First-principles data

Crystal  Symmetry  Case  Theory  Remark  top zone-centre optical mode [cm⁻¹]  observed
Sn3Si5  R3m  -  PET-OMat-S (machine-learned potential)  without LO-TO splitting  449  -
trigonal TiTaNb<sub>2</sub>N<sub>4</sub>  P3m1  -  PET-MAD-S 1.6 (machine-learned potential)  without LO-TO splitting  714  -
monoclinic SnGeSiO<sub>6</sub>  P2  -  rigid-ion Morse (force field)  without LO-TO splitting  1050  -
orthorhombic IrSbTe  Pca2<sub>1</sub>  -  PET-OMat-S+D3(BJ) (machine-learned potential)  without LO-TO splitting  213  -
Ta2W3C2N3  P3m1  -  PET-OMAD-S (machine-learned potential)  without LO-TO splitting  708  -
NbWAl6  P4/mmm  at 4 GPa  GGA-PBEsol  without LO-TO splitting  388  -
orthorhombic Ag<sub>4</sub>In<sub>2</sub>SnSb  Pmm2  -  PBE+D3  without LO-TO splitting  155  -
orthorhombic VMo<sub>4</sub>  Fmmm  -  PET-OMAD-S (machine-learned potential)  without LO-TO splitting  268  -
PtTe2  P-3m1  -  rev-vdW-DF2  without LO-TO splitting  164  -
B2Al5P2As5  R3m  -  GFN1-xTB (tight binding)  without LO-TO splitting  601  -
GeSSe  P3m1  -  PBE+D3(BJ)  without LO-TO splitting  351  -
HfSe  P-6m2  -  r²SCAN  without LO-TO splitting  216  -
LuAlO3  R3c  +0.8% biaxial strain in the (0001) plane  GGA-PBEsol  without LO-TO splitting  732  -
tetragonal trisodium phosphate (Na<sub>3</sub>PO<sub>4</sub>)  I-42m  -  r²SCAN  without LO-TO splitting  1003  -
hexagonal silicon carbide (SiC)  P6<sub>3</sub>/mmc  uniaxial strain ε = +2% along [11-20]  non-SCC DFTB (tight binding)  without LO-TO splitting  1144  unstrained SiC (3C (zinc blende), F-43m): highest zone-centre phonon 797.5 cm⁻¹ (292 K, FTIR reflectance)
InGaO3  R-3  +2% biaxial strain in the (0001) plane  SevenNet-l3i5+D3(BJ) (machine-learned potential)  without LO-TO splitting  606  -
hexagonal ordered Sn<sub>0.5</sub>Si<sub>0.5</sub>C  P6<sub>3</sub>mc  same cell size and shape as PbSiC<sub>2</sub>  GGA-PBEsol  without LO-TO splitting  810  -
CsKSe  F-43m  -  GGA-PBEsol  without LO-TO splitting  101  -
trigonal Au<sub>2</sub>CuIn  P3m1  -  PET-MAD-S 1.6 (machine-learned potential)  without LO-TO splitting  209  -
trigonal Ag<sub>2</sub>CuSn  P3m1  -  MACE-MPA-0 (machine-learned potential)  without LO-TO splitting  181  -
tetragonal Hg<sub>4</sub>CdSeTe<sub>4</sub>  I-4  -  Stillinger-Weber (force field)  without LO-TO splitting  200  -
trigonal Li<sub>18</sub>Pb<sub>5</sub>Si<sub>3</sub>  P3m1  -  PET-OMat-S (machine-learned potential)  without LO-TO splitting  407  -
B2 NbRu  -  -  GGA-PBEsol  without LO-TO splitting  134  -
boron antimonide (BSb)  -  2D form, biaxially strained in plane by +2%  GGA-PBEsol  without LO-TO splitting  662  -